{"formula": "Sc2AgCuCl8", "sg": "P-4", "xc": "SevenNet-l3i5 (machine-learned potential)", "volume per atom [Å³/atom]": 30.5}
{"formula": "ZrCaO₃", "sg": "P4mm, #99", "xc": "mBJ", "remark": "doubtful", "hole effective mass (harmonic mean over directions) [m₀]": 2.056}
{"formula": "ordered W₀.₅Mo₀.₅Se₂", "case": "nanosheet", "xc": "r2SCAN meta-GGA", "remark": "doubtful: it includes the strain energy of another functional's geometry", "ΔEf [eV/atom]": -0.56}
{"formula": "cubic MnKF₃", "case": "+2% biaxial strain in (001), no Poisson relaxation", "expt.": "unstrained MnKF3 (perovskite, Pm-3m): ordered moment = 5.1 μB (for Mn, neutron diffraction)", "xc": "DFT (PBEsol)", "max. atomic spin moment ms [Bohr magnetons]": 4.382, "elastic strain energy [meV per atom]": 4.644, "mean in-plane stress σ∥ (positive = tensile) [GPa]": 2.949}
{"formula": "ordered Cs₀.₅Rb₀.₅CdF₃", "sg": "Fm3̄m, #225", "case": "+2% [111] uniaxial strain", "xc": "PW91", "elastic strain energy [meV per atom]": 1.060, "uniaxial stress σ (positive in tension) [GPa]": 1.014}
{"formula": "Ge2Bi2Te5", "sg": "Cm", "expt.": "Ge2Bi2Te5 (P-3m1): formation enthalpy = -210 kJ/mol (powder, 298 K, EMF of concentration cells)", "xc": "DFT-LDA", "remark": "doubtful: it includes the strain energy of another functional's geometry", "ΔEf [eV/atom]": -0.07}
{"formula": "TiHf₂O₆", "sg": "P3̄m1, #164", "xc": "DFT (PBE)", "calculated density [g/cm³]": 8.876, "mean nearest-neighbour (NN) spacing [Å]": 2.126, "length of lattice vector a [Å]": 3.552, "lattice constant c [Å]": 8.573, "mean Ti-site bond distance (CN = 8) [Å]": 2.122}
{"formula": "ordered In₀.₇₅Ga₀.₂₅P", "sg": "Amm2, #38", "xc": "DFT (PBEsol)", "G_VRH [GPa]": 35.66, "Young's modulus E in the Hill approximation [GPa]": 91.45, "Poisson's ratio (Voigt–Reuss–Hill average)": 0.282, "HV (empirical estimate) [GPa]": 5.384, "longitudinal acoustic velocity (polycrystalline average) [km s⁻¹]": 5.029}
{"formula": "ordered In₀.₂₅Ga₀.₇₅Te₀.₂₅Se₀.₇₅", "sg": "P3m1, #156", "xc": "GW (G0W0@PBE)", "calculated E_gap [eV]": 1.05}
{"formula": "PbGe₃", "sg": "Cm, #8", "xc": "PBE+SOC", "DOS within ~0.4 eV of EF [states/eV per atom]": 0.160}
{"formula": "PtS₂", "sg": "P3̄m1, #164", "case": "(0001) in-plane biaxial strain of +0.8%", "expt.": "unstrained PtS2 (P-3m1): volume = 18.26 Å³/atom (diffraction)", "xc": "PBE+D3(BJ)", "volume per atom [Å³/atom]": 17.3}
{"formula": "Y₂ScLaO₆", "sg": "R3, #146", "xc": "r2SCAN+rVV10", "hole effective mass (harmonic mean over directions) [m₀]": 1.673}
{"formula": "Ga₄Br₇", "sg": "R3̄m, #166", "case": "(0001) in-plane biaxial strain of +1.5%", "xc": "GLLB-SC", "calculated E_gap [eV]": 3.05}
{"formula": "InCu₂ScO₄", "sg": "C2/m, #12", "case": "+2% [001] uniaxial strain", "xc": "DFT (PBEsol)", "softest optical mode frequency at q = 0 (negative if unstable) [1/cm]": 63.94}
{"formula": "TaO₂", "case": "nanosheet", "xc": "SevenNet-l3i5 (machine-learned potential)", "remark": "without LO-TO splitting", "maximum zone-center phonon frequency (no LO-TO splitting) [1/cm]": 641}
{"formula": "ZnLi₆O₄", "sg": "P4₂/nmc, #137", "case": "+1.5% biaxial strain in (001), no Poisson relaxation", "xc": "PET-OMAD-S (machine-learned potential)", "elastic strain energy [meV per atom]": 2.731, "mean in-plane stress σ∥ (positive = tensile) [GPa]": 3.199}